Calculated properties

PET-OMAD-S (machine-learned potential) run on LiAsSe₂ (space group C2/m), neutral V(Li) center, 32-atom cell, from the pure elements finished: E_form = 2.67 eV
PW91 run on FeCo₂ (0001) surface (space group P3̄m1), 6.2 Å film finished: calculated band gap Eg = 0.00 eV
PET-OMAD-S (machine-learned potential) run on ordered Si₀.₅Ge₀.₂₅Sn₀.₂₅ (space group P3m1), neutral Hᵢ center, 32-atom cell, from the pure elements finished: E_form = 0.73 eV
r²SCAN run on BaSr₂Ti₃O₉ (space group P4/mmm), neutral V(Sr) center, 30-atom cell (remark: doubtful: the cell's symmetry or starting geometry may have kept it from a lower structure) finished: calculated width of the largest electronic gap close to EF = 2.000 eV, calculated HOMO-LUMO gap = 0.000 eV
LAK run on magnesium antimonate (space group P4₂/mnm), neutral V(Mg) center, 36-atom cell (remark: doubtful: the moment doesn't fit the electron count, so bands are partly filled on this k-mesh) finished: calculated width of the largest electronic gap close to EF = 1.898 eV, calculated HOMO-LUMO gap = 0.000 eV; vs measured: undoped MgSb2O6 (P42/mnm): band gap 4.05 eV (powder, UV-vis diffuse reflectance)
GGA-PBEsol run on Hg2ZnTe3, (010) film, about 13 Å thick ({110} on the underlying cubic axes), with S for the outermost Te finished: IP = 5.09 eV
vdW-DF-cx run on Ba₂NbTiO₆ (space group P4/mmm), neutral Oᵢ center, 30-atom cell (remark: doubtful) finished: DOS within ~0.4 eV of EF = 0.105 states/eV per atom
GGA-PBEsol run on ordered HgSe₀.₂₅Te₀.₇₅ (space group Cm) finished: calculated band gap Eg = 0.00 eV
PET-MAD-S 1.6 (machine-learned potential) run on ordered Cd₀.₂₅Hg₀.₇₅Se₀.₁₂₅S₀.₁₂₅Te₀.₇₅ (space group R3m) finished: incompressibility = 41 GPa
GGA-PBE run on ordered InP₀.₈As₀.₂ (100) surface (space group Imm2), 4.2 Å film finished: γ_surf = 0.44 J/m²
PBEsol+D3 run on ZnHgSTe (space group P3m1), (11-20) surface, 8.6 Å film (remark: doubtful: it includes the strain energy of another functional's geometry) finished: γ_surf = 0.37 J/m²
MACE-MPA-0 (machine-learned potential) run on cesium oxide (112̄0) surface (space group R3̄m), 8.5 Å film finished: γ_surf = 0.15 J/m²
GGA-PBE run on CuSn₄ (space group Ccce) finished: Debye characteristic temperature from elastic data = 166.2 K
GGA-PBEsol run on marcasite iron ditelluride (110) surface, 11.9 Å film (remark: doubtful) finished: mean nearest-neighbour distance = 2.496 Å, film thickness (nucleus to nucleus) = 11.02 Å, minimum distance between any two atoms = 2.413 Å
r²SCAN run on ZnO (space group I4/mmm), Fe substituting for Zn, under -0.8% of biaxial strain in the (001) plane, 25% Fe finished: calculated HOMO-LUMO gap = 0.000 eV
r²SCAN run on ordered SrZr₀.₅Ti₀.₅O₃ (space group I4/m), N(O) center (6-fold site), 16.7% N finished: net μ_spin per cell = 1 Bohr magnetons, largest local magnetic moment (spin contribution) = 0.554 Bohr magnetons
HSE06@PBE run on Te₅Se (100) surface (space group C2), 5.8 Å film finished: calculated smallest valence-to-conduction band gap at the same k-point = 0.906 eV
PBE0@PBE run on ordered Ge₀.₅Si₀.₅O₂ (110) surface (space group C222₁), 15.0 Å film finished: calculated band gap Eg = 6.94 eV
MACE-MPA-0 (machine-learned potential) run on gallium arsenide, Pb(Ga) center, 1 in 16 finished: ΔE_sub = 1.40 eV
GGA-PBE run on aluminum nitride, (110) slab, about 11 Å thick, with Sc for the outermost Al finished: conduction band minimum below the vacuum level = 1.72 eV
rigid-ion Morse (force field) run on ordered Mg₀.₅Zn₀.₅O (010) surface (space group C2/m), 4.5 Å film finished: γ_surf = 2.02 J/m²
GGA-PBEsol run on hexagonal-diamond germanium (101̄0) surface (space group P6₃/mmc), 6.9 Å film, hydrogen-capped finished: IP = 4.44 eV
GGA-PBE run on ordered MoSi₀.₅Ge₀.₅ (100) surface (space group P2₁), 9.9 Å film finished: γ_surf = 1.81 J/m²
r²SCAN run on Li2GaPTe (space group P4/mmm), (110) surface, 7.7 Å film (remark: doubtful: it includes the strain energy of another functional's geometry) finished: γ_surf = 0.36 J/m²